Simulation summary

When tetragonal Rb2CdGeSe4 in I-4 is calculated with r2SCAN, the volume is 32.5 Å³/atom. We ran AM05 on hexagonal ScP in P-6m2 and found that its volume is 18.9 Å³/atom. In experiments on ScP (Fm-3m), the volume is 18.74 Å³/atom (diffraction). We ran HSE06 on monoclinic SrAuO2 in C2/m and found that its volume is 15.9 Å³/atom. When monoclinic TlSeO2F in P21/m is calculated with PBEsol, the volume is 19.1 Å³/atom. When monoclinic Al2Se5 in C2/m is calculated with r2SCAN+D3(BJ), the volume is 24.9 Å³/atom. We ran B1WC on orthorhombic CuAlTe2 in Pmn21 and found that its volume is 26.9 Å³/atom. When rhombohedral Al5N3PAs in R3m is calculated with r2SCAN, the volume is 14.2 Å³/atom. We ran PBEsol on La2Ni2In in P4/mbm (+1.2% biaxial strain in the (100) plane) and found that its volume is 21.8 Å³/atom. We ran EAM (force field) on tetragonal Ti4CoCu in P4/mmm (remark: doubtful: it relaxed to a cell whose proportions differ from the given one's by over 8%) and found that its volume is 15.6 Å³/atom. We ran rev-vdW-DF2 on rhombohedral ScGeSbS4 in R3m and found that its volume is 22.2 Å³/atom. When K4NiPdS4 in C2/m (-3.6% biaxial strain in the (001) plane) is calculated with r2SCAN, the volume is 22.3 Å³/atom. We ran TM on tetragonal AuCuSb2O2Se2 in P-4m2 and found that its volume is 16.7 Å³/atom.